Computed values

NaCl-type CeS / rev-vdW-DF2 / G (polycrystalline average): 53.2 GPa / tensile modulus (isotropic): 132 GPa / orientation-averaged Poisson's ratio: 0.238 / single-crystal elastic constant C11: 243 GPa / single-crystal elastic constant C12: 4.0 GPa / single-crystal elastic constant C13: 4.0 GPa
galenobismutite (PbBi₂S₄) / r2SCANh (remark: it relaxed far from the starting structure) / E_f: -0.48 eV/atom
Ba2B6O9(OH)4 (space group P21) / DFT-HSE06 / a: 6.876 Å / cell parameter along the b axis: 8.718 Å / unit cell dimension c: 8.519 Å / beta: 100.95 degrees
MgB₄ (space group Pnma, no. 62) / DFT-r2SCAN / cohesive energy per atom: 5.45 eV/atom
Cs₂Ag₂TiS₄ (space group P4₂/mcm, no. 132) / DFT-PBEsol / E_f: -1.04 eV/atom
tetragonal zircon BiVO₄ (space group I4₁/amd, no. 141) / DFT-HSE06 / bulk modulus K: 122 GPa [experimental value: BiVO4 (C2/c): bulk modulus = 150 GPa]
ZnSeO3 (space group Pbca) / revTPSS / a: 6.230 Å / cell parameter along the b axis: 12.031 Å / unit cell dimension c: 7.362 Å [experimental value: a = 6.225, b = 11.976, c = 7.188 Å (diffraction, on the paper's own axes)]
cubic perovskite SrTiO₃ / HSE06+D3 / single-crystal elastic constant C33: 388 GPa / single-crystal elastic constant C44: 131 GPa / single-crystal elastic constant C66: 131 GPa [experimental value: C44 = 127 GPa (cubic)]
1T-SnS₂, geometry from r2SCAN plus rVV10 nonlocal correlation / LC-ωPBE / calculated minimum direct band gap: 7.41 eV [experimental value: smallest direct gap = 2.88 eV (CdI2 type, single crystal, forbidden direct transitions, optical absorption)]
scheelite-type BaMoO₄ / r2SCANh (remark: of the electrons alone, at long wavelengths) / refractive index: 1.81 / Δn: 0.00656
LiSrBO₃ (space group P2₁/c, no. 14) / BEEF-vdW / E_f: -2.70 eV/atom
bcc K / rev-vdW-DF2 / bulk modulus K: 4 GPa [experimental value: bulk modulus = 3.2 GPa (experimental value quoted from Kittel's table)]